DFT results

Within r2SCAN+D3(BJ), rhombohedral perovskite AlBiO3 (strained +6.75% in shear between [1-100] and [11-20]) is found to have a calculated E_g (direct) of 3.158 eV.
Within r2SCAN, monoclinic Er2Ba2O5 (space group C2/m) (ε_biax = +1.5% in the (010) plane) is found to have a highest spin moment of any atom of 2.927 μ_B.
Zr2VN3 (space group C2/m) was studied in PBEsol, where its magnetization M equals 0.20 Bohr magnetons per atom.
Within OFR2, cubic SnAgTi (space group F-43m) (remark: not the ground state) is found to have a magnetization M of 0.27 Bohr magnetons per atom.
rhombohedral NiSrF6 (space group R-3m) (at p = 4 GPa) was studied in r2SCAN, where its softest optical mode frequency at q = 0 (negative if unstable) equals -72.29 cm-1.
In experiments on unstrained GaSe (R3m), the band gap is 2.0 eV. Within HSE06+D3, gamma-GaSe (space group R3m) (+1.6% uniaxial strain along [1-100]) is found to have a calculated E_g (direct) of 1.748 eV.
In the lab, ScTe (P63/mmc) shows a volume of 24.71 Å³/atom (293 K, diffraction). Within PBEsol, hexagonal ScTe (scandium monotelluride) (space group P63/mmc) is found to have a mean atomic volume of 24.3 Å³/atom.
In experiments on unstrained SrTe (Fm-3m), the smallest direct gap is 3.6 eV (optical spectroscopy). Within revPBE0, hexagonal SrTe (strontium telluride) (space group P63/mmc) (uniaxial strain ∥ [11-20]: +2.4%, transverse dimensions constant) is found to have a calculated VBM–CBM gap of 3.32 eV.
When unstrained TaSe2 (P63/mmc) is measured, the band gap is 0 eV (a metal, no gap). Within LDA, rhombohedral TaSe2 (tantalum diselenide) (space group R-3m) (ε_biax = +3% in the (0001) plane) is found to have a calculated VBM–CBM gap of 0.00 eV.
tetragonal MgAuTa2 (space group P4/mmm) (in the Ta2AuAl lattice) was studied in HSEsol, where its calculated VBM–CBM gap equals 0.00 eV.
Within PBEsol, monoclinic InScSe2O6F2 (space group Pm) is found to have a mean atomic volume of 14.6 Å³/atom.
tetragonal CuIrMg4 (space group I422) (at p = 7.5 GPa) was studied in r2SCAN+SOC, where its mean atomic volume equals 16.5 Å³/atom.
tetragonal ordered CaS0.5Se0.5 (space group P4/mmm) was studied in r2SCAN, where its mean atomic volume equals 24.7 Å³/atom.
rhombohedral TlLiKSb (space group R3m) (in the RbLiTlSb lattice) was studied in HSE12, where its calculated E_g (direct) equals 1.372 eV.
Within r2SCAN, rhombohedral Zn6CdSe7 (space group R3m) is found to have a K_0 of 63 GPa.
tetragonal In2ZnZr (space group P4/mmm) was studied in PET-OMat-S (machine-learned potential), where its E_form equals -0.28 eV atom⁻¹.